ordered K₀.₅Li₀.₅BaOF₂ (Cmc2₁) by r2SCAN+rVV10 => mean atomic volume 17 Å3/atom
GeC₁₁F₂₄ (P1) by rev-vdW-DF2 => mean atomic volume 14 Å3/atom
SnV₂O₆ (P3̄1m) by DFT-r2SCAN => mean atomic volume 10 Å3/atom
Li₂AuSn (F4̄3m) by DFT-r2SCAN => mean atomic volume 17 Å3/atom [experiment: volume = 16.68 Å³/atom (diffraction)]
ordered Rb₀.₅Na₀.₅DyO₂ (P6₃mc) by DFT-r2SCAN => mean atomic volume 16 Å3/atom
alpha-BaAl₂Ge₂ by DFT-r2SCAN => mean atomic volume 24 Å3/atom [experiment: volume = 23.98 Å³/atom (diffraction)]
Tl₃LuInAlCl₁₈ (P2₁2₁2) by r2SCAN+rVV10 => mean atomic volume 28 Å3/atom
barium telluride (P3̄m1) by r2SCAN+rVV10 => mean atomic volume 43 Å3/atom [experiment: BaTe (Fm-3m): volume = 42.62 Å³/atom (diffraction)]
Ba₂₀OTe₁₉ (Cc) by r2SCAN+rVV10 => mean atomic volume 43 Å3/atom
NaSnP (R3m) by r2SCAN+rVV10 => mean atomic volume 25 Å3/atom
CdSe₂O₅ (Pbcn) by r2SCAN+rVV10 => mean atomic volume 15 Å3/atom [experiment: CdSe2O5 (C2/c): volume = 14.89 Å³/atom (298 K, diffraction)]
Na₂Ca₃Al₈Te₁₆ (P222) by DFT-r2SCAN => mean atomic volume 31 Å3/atom
CsLuO2 (R-3m) by r2SCAN+rVV10 => mean atomic volume 17 Å3/atom
CdSe2 (Pnnm) by r2SCAN+rVV10 => mean atomic volume 25 Å3/atom
Lu₂ZnSe₄ (Fd3̄m) by DFT-r2SCAN => mean atomic volume 26 Å3/atom
uranyl sulfate (P1̄) by r2SCAN+rVV10 => mean atomic volume 14 Å3/atom [experiment: UO2(SO4) (P21/c): volume = 15.08 Å³/atom (diffraction)]
GdLuO₃ (Pnma) by DFT-r2SCAN => mean atomic volume 14 Å3/atom
Ni₁₃Rh₂O₁₆ (R3̄m) by r2SCAN+U => mean atomic volume 10 Å3/atom
Co₂₄OsPt₂₃ (Cm) by DFT-r2SCAN => mean atomic volume 13 Å3/atom
tin(II) telluride (I4/m) by r2SCAN+rVV10 => mean atomic volume 35 Å3/atom [experiment: SnTe (Fm-3m): volume = 31.11 Å³/atom (diffraction)]
Mn2Fe7Si3 (P3m1) by DFT-r2SCAN => mean atomic volume 11 Å3/atom
TiW2B4 (Immm) by DFT-r2SCAN => mean atomic volume 10 Å3/atom
ordered Ga₀.₅Al₀.₅Sb (I4̄2d) by r2SCAN+rVV10 => mean atomic volume 29 Å3/atom
Y7Cu16TcO32 (C2) by r2SCAN+U => mean atomic volume 11 Å3/atom
TlHf₂GeTe₂ (P6₃/mmc) by r2SCAN+rVV10 => mean atomic volume 26 Å3/atom
BeAlZr₂Te₂ (Amm2) by r2SCAN+rVV10 => mean atomic volume 22 Å3/atom
lithium tetrafluoroaurate (Cmc2₁) by r2SCAN+rVV10 => mean atomic volume 13 Å3/atom [experiment: LiAuF4 (C2/c): volume = 12.22 Å³/atom (diffraction)]
Mn₄Cr₆Si₂Te₁₅ (P31m) by r2SCAN+rVV10 => mean atomic volume 28 Å3/atom
AlV(P₂O₇)₂ (P2₁) by r2SCAN+rVV10 => mean atomic volume 12 Å3/atom
Pt2SbAs3 (P21) by r2SCAN+rVV10 => mean atomic volume 19 Å3/atom
Ta₂NbC₃ (P6₃/mmc) by DFT-r2SCAN => mean atomic volume 11 Å3/atom
Zr₅Sn₃N (P6₃/mcm) by DFT-r2SCAN => mean atomic volume 20 Å3/atom